DFT results

Task: estimate the HISS result for a 2D sheet of stannous sulfide (Cmc2_1, #36) (5 monolayers).
Answer: calculated electronic band gap 1.79 eV
Experimentally, SnS (orthorhombic monolayer, Pnma) has an optical gap of 1.4 eV (monolayer, UV-visible absorption).

Q: What does DFT (LDA) give for V2W (I4/mmm, #139)?
A: The electronic density of states near the Fermi level (within about 0.4 eV) is 1.187 states/eV per atom.